Computed values

K2HgSiTe4 [P4/nbm], P-42m order with 100% unlike pairs by r²SCAN → orientationally averaged effective hole mass (harmonic average) 1.159 m_0, energy relative to the I-42m ordering 18.49 meV per atom
TiS3 (titanium trisulphide) [P2_1/m, no. 11] by GLLB-SC → orientationally averaged effective hole mass (harmonic average) 0.710 m_0 [lab value: hole mass 0.95 m_e (along b, nano-ARPES)]